DFT results

Crystal	Space group	System	Functional	Remark	Result	measured
pyrite-type PdSe2	-	-1% biaxial strain parallel to (111)	PBEsol	-	density of electronic states g(E) within roughly 0.4 eV on either side of the Fermi level 0.559 states/eV per atom	-
ordered Pt2Ge1.5Si1.5	Pm, #6	sheared by +4.5% between the [100] and [001] axes	PBEsol	-	density of electronic states g(E) within roughly 0.4 eV on either side of the Fermi level 0.255 states/eV per atom; strain energy Es 10.34 meV/atom; shearing stress 4.390 GPa	-
Ge3Pb	P3m1, #156	-	SevenNet-l3i5 (machine-learned potential)	-	polycrystalline shear modulus in the Voigt-Reuss-Hill approximation 13.64 GPa; aggregate Young's modulus Y (VRH) 37.52 GPa; C11 65.60 GPa; C12 38.20 GPa; C13 41.68 GPa; C33 80.71 GPa	-
AsGa2N	P3m1, #156	-	LDA	-	V/N 16 Å³ per atom	-
Si5Sn	P3m1, #156	-	r2SCAN	-	calculated band gap 0.2 eV	-
ordered WS1.75Se0.25	P3m1, #156	-1% biaxial strain parallel to (0001)	PET-MAD-S 1.6+D3(BJ) (machine-learned potential)	-	strain energy Es 3.670 meV/atom; avg. in-plane stress (+ = tension) -3.227 GPa	-
WTi3O8	Cm	-	r2SCAN	-	density of electronic states g(E) within roughly 0.4 eV on either side of the Fermi level 0.215 states/eV per atom	-
BrCuLuN	P3m1, #156	-	PET-OMat-S (machine-learned potential)	-	V/N 19 Å³ per atom	-
NbO6Pb2Sc	P4/mmm, #123	in the Ca2ScNbO6 lattice	r2SCAN	-	avg. NN distance rNN 2.118 Å; mean Pb-site bond distance (CN = 4) 2.684 Å	-
HfN2Nb	P4/mmm, #123	-	RPBE	-	V/N 11 Å³ per atom	-
Ca2F6Sr	I4/mmm, #139	+2% biaxial strain parallel to (001)	LDA	-	electron band mass 0.55 mₑ	-
CoCu2Ni	P3m1, #156	-	PET-OMat-S (machine-learned potential)	without LO-TO splitting	highest Γ-point phonon frequency 283 cm^-1	-
Pb4SSeTe2	Pmm2	-0.8% biaxial strain in the (010) plane	PBEsol	-	strain energy Es 1.850 meV/atom; avg. in-plane stress (+ = tension) -1.223 GPa	-
rock salt BaS	-	-	PBE	without LO-TO splitting	highest Γ-point phonon frequency 138 cm^-1	highest zone-centre phonon = 150 cm⁻¹ (infrared reflection TO mode)
Mo2S8TaW	Imm2, #44	-	r2SCAN+D3(BJ)	-	maximum first-shell bond length around tantalum 2.449 Å	-
PtNi3Si4	R3	-1.5% biaxial strain in the (0001) plane	PET-OMAD-S (machine-learned potential)	-	strain energy Es 2.560 meV/atom; avg. in-plane stress (+ = tension) -2.437 GPa	-
HfSi4TaTi2	Pmmm, #47	-	LDA	doubtful: it includes the strain energy of another functional's geometry	heat of formation -0.5 eV/atom	-
Bi4P	I4/mmm, #139	-	PET-OMAD-S (machine-learned potential)	doubtful: it relaxed to a cell whose proportions differ from the given one's by over 8%	heat of formation 0.2 eV/atom	-
Ga2Al3Sb5	I-4m2	-	PBE+D4	-	V/N 29 Å³ per atom	-
CN3Sc4	Pm-3m, #221	-	PET-OMat-S (machine-learned potential)	-	V/N 12 Å³ per atom	-
B2Er2Fe	P4_2/mnm, #136	-	PBE	-	V/N 16 Å³ per atom	-
w-BN	P63mc	-2% biaxial strain in the (11-20) plane	PBEsol	-	V/N 6 Å³ per atom	unstrained BN (F-43m): volume = 5.91 Å³/atom (diffraction)
MoReS2Se2	P-6m2, #187	-	LDA	-	density of states at the Fermi level 0.733 states/eV per atom; maximum local spin moment 0.000 Bohr magnetons	-
β-tridymite O2Si	-	-	LAK	-	electron band mass 0.59 mₑ	O2Si (amorphous): electron mass = 0.5 m_e (film, tunnelling effective mass, thermally grown thin oxide, Fowler-Nordheim tunnelling)